RbAuSe (space group Cmcm), +2.4% biaxial strain in the (100) plane / PW91 / volume 37 Å³ per atom [experimental value: unstrained RbAuSe (Cmcm): volume = 31.76 Å³/atom (diffraction)]
HfZr2S5Se (space group P3m1), +4.5% shear strain between [1-100] and [11-20] / HSE06@PBE / computed smallest direct gap 1.744 eV
AsBiO4 (space group Cmcm) / r2SCAN+rVV10 (remark: doubtful: it includes the strain energy of another functional's geometry) / energy of formation -1.4 eV per atom [experimental value: AsBiO4 (phase not stated): formation enthalpy = -795.21 kJ/mol (298.15 K)]
alpha-Ta5Si3 (space group I4/mcm), started as Fmmm / DFT-PBE / density of states within about 0.4 eV of the Fermi level 0.351 states/eV per atom
BaSrHf2O6 (space group Fm-3m) / WC (remark: without LO-TO splitting) / top optical phonon 849 cm⁻¹
TaVC (space group P3m1) / DFT-PBE / volume 13 Å³ per atom
ZrCo2 (space group Fd-3m) / AM05 / volume 13 Å³ per atom [experimental value: volume = 13.89 Å³/atom (diffraction)]
NbWTe4, two-dimensional crystal / WC / work function 4.9 eV
Zn4SeTe3 (space group R3m), uniaxially strained by +1.5% along [0001] / Stillinger-Weber (force field) / energy relative to the unstrained cell 1.431 meV/atom / uniaxial stress, positive in tension 1.168 GPa
full-Heusler Co2FeAl, +1.5% strain along the [001] axis, no transverse cell relaxation / PBE+rVV10L (remark: doubtful) / density of states within about 0.2 eV of the Fermi level 0.256 states/eV per atom / spin polarisation near the Fermi level 69.47 %
BaCaHf2O6 (space group I-42m) / DFT-PBE (remark: doubtful) / hole mass (harmonic mean over directions) 1.343 m_e
BaSr2Sb2 (space group Cmc21) / PET-OMat-S (machine-learned potential) / volume 41 Å³ per atom